Calculated properties

B2 CoAl (Pm-3m) by MS2 => formation enthalpy -0.56 eV atom⁻¹ [experiment: formation enthalpy = -108 kJ/mol]
B27 FeB by PBE0 => orientation-averaged shear modulus G 137 GPa, tensile modulus (isotropic) 323 GPa, effective isotropic Poisson ratio 0.184, c11 300 GPa, c12 74.1 GPa, c13 86.7 GPa [experiment: Young's modulus = 600 GPa (orthorhombic), Poisson's ratio = 0.15]
In4Te3 (Pnnm), cell and ions relaxed in r2SCAN+rVV10 by PBE0 => calculated minimum vertical gap between the valence and conduction bands 1.01 eV [experiment: band gap = 0.46 eV]
wittichenite BiCu3S3 by DFT-r2SCAN => a-axis lattice constant 6.813 Å, b lattice parameter 7.622 Å, c lattice constant 10.352 Å [experiment: a = 6.716, b = 7.723, c = 10.395 Å (diffraction, on the paper's own axes)]
monticellite (CaMgSiO4) (Pnma) by AM05 => bulk modulus B_0 103 GPa [experiment: bulk modulus = 113.4 GPa (monticellite, 298 K)]
skutterudite IrSb3 by B3LYP => a-axis lattice constant 9.436 Å [experiment: a = 9.253 Å]
antifluorite Mg2Sn (Fm-3m) by r2SCAN+rVV10 => bulk modulus B_0 47 GPa [experiment: bulk modulus = 41.66 GPa (298 K, adiabatic)]
LaAuSb2 (P4/nmm) by RPBE => volume per atom 27.4 A^3/atom [experiment: volume = 25.66 Å³/atom (diffraction)]
HT-LiCoO2 by AM05 => calculated minimum vertical gap between the valence and conduction bands 0.99 eV
bixbyite In2O3 by DFT-HSE06 => a-axis lattice constant 10.123 Å [experiment: a = 10.121 Å (cubic bixbyite, single crystal, melt-grown)]
trirutile CoTa2O6 by BLYP => low-frequency dielectric constant 40.5 [experiment: static permittivity = 29 (microwave dielectric measurement)]
B2 NiAl (Pm-3m) by optB88-vdW => orientation-averaged shear modulus G 68.8 GPa, tensile modulus (isotropic) 181 GPa, effective isotropic Poisson ratio 0.313, c11 206 GPa, c12 138 GPa, c13 138 GPa [experiment: shear modulus = 71.5 GPa (B2, 298 K), Young's modulus = 193 GPa (polycrystal, 295 K), Poisson's ratio = 0.313 (298 K), C11 = 199 GPa, C12 = 143.2 GPa (B2)]
monoclinic CrCl3 by DFT-HSE06 => magnetic moment per atom 0.75 μ_B/atom [experiment: CrCl3 (R-3): saturation moment per atom = 0.72 μB (in a saturating field, magnetometry)]
M-type hexaferrite SrFe12O19 by PBE+U (remark: the highest of several in any direction) => zone-centre longitudinal optic mode frequency 646 cm-1
Rb3Ta2AsS11 (Cc) by vdW-DF2 => volume per atom 28.6 A^3/atom [experiment: volume = 25.67 Å³/atom (100 K, diffraction)]
YbTe (Fm-3m) by rev-vdW-DF2 => bulk modulus B_0 40 GPa [experiment: bulk modulus = 46 GPa (298 K)]
ZnCr2O4 (Fd-3m) by PBE+U (remark: the highest of several) => zone-centre longitudinal optic mode frequency 665 cm-1
C15 ZrCr2 by DFT-r2SCAN (remark: in the listed cell's axes, as a mean over any domains of the calculated I4_1/amd structure) => c11 153 GPa, c12 46.8 GPa, c13 46.8 GPa, c33 153 GPa, c44 49.2 GPa, c66 49.2 GPa
antifluorite Mg2Ge by PET-OMATPES (a learned potential that was trained on r2SCAN), at its own relaxed structure and not DFT's => volume per atom 21.5 A^3/atom
Bi4Ge3O12 (I-43d) by revPBE => bulk modulus B_0 36 GPa
KPb2Cl5 (P2_1/c) by optB86b-vdW (remark: it relaxed far from the starting structure) => bulk modulus B_0 27 GPa
NdVO4 (I41/amd) by optB88-vdW => formation enthalpy -3.25 eV atom⁻¹
(NH4)6Sb4(SO4)3F12 (P3), cell and ions relaxed in r2SCAN+rVV10 by DFT-r2SCAN (remark: of the electrons alone, at long wavelengths) => refr. index 1.60, birefringence 0.00757
frankdicksonite (BaF2) by revPBE+D3 => formation enthalpy -3.90 eV atom⁻¹ [experiment: formation enthalpy = -1207.1 kJ/mol (298 K)]